Calculated properties

We ran PBE+rVV10L on ordered Mg0.5Zn0.5O (space group P-4m2, #115) (-1% biaxial strain in the (100) plane) and found that its calculated bandgap is 1.85 eV. Experiment gives Mg0.5Zn0.5O (alloy) a band gap of 4.5 eV (film).
We ran MS2 on BaCd2Sb2 (space group P-3m1) (remark: doubtful: so small a gap may close between the k-points) and found that its calculated bandgap is 0.04 eV.
We ran HSE06@PBE on ordered Cd0.5Zn0.5S (space group P-4m2, #115) (+2.4% biaxial strain in the (001) plane) and found that its calculated bandgap is 2.53 eV.
When Cd4Se3S (space group P-43m) is calculated with DFT (PBEsol), the calculated bandgap is 0.58 eV.
We ran PBE+D3 on the gallium aluminum nitride GaAl2N3 (space group P3m1, #156) and found that its calculated bandgap is 2.95 eV. Experiment gives GaAl2N3 (alloy, P63mc) a band gap of 4.87 eV (film, optical transmittance and reflectance).
When the hafnium niobium carbide HfNbC2 (space group P-3m1, #164) is calculated with r2SCAN meta-GGA, the calculated bandgap is 0.00 eV.
When C (space group Fd-3m) is calculated with r2SCAN meta-GGA, the calculated bandgap is 4.34 eV. Experimentally, it has a band gap of 5.47 eV (diamond).
When antifluorite Na2Se (+1% biaxial strain in the (111) plane, other dimensions held) is calculated with DFT (PBEsol), the calculated bandgap is 1.94 eV.
We ran HSE06@PBE on the thallium gallium selenide TlGaSe2 (space group I4/mcm, #140) and found that its calculated bandgap is 0.77 eV. As measured, TlGaSe2 (C2/c) has a band gap of 1.93 eV (indirect).
When B1 MgO is calculated with PBEsol+D3(BJ), the calculated bandgap is 4.92 eV. Experiment gives it a band gap of 7.8 eV.
When Si5Sn (space group R32, #155) is calculated with DFT (PBEsol), the calculated bandgap is 0.00 eV.
When L12 PtCu3 (at 12 GPa) is calculated with r2SCAN meta-GGA, the calculated bandgap is 0.00 eV. In experiments on PtCu3 (ordered L1_2, Pm-3m) at ambient pressure, the band gap is 0 eV (metallic, no gap).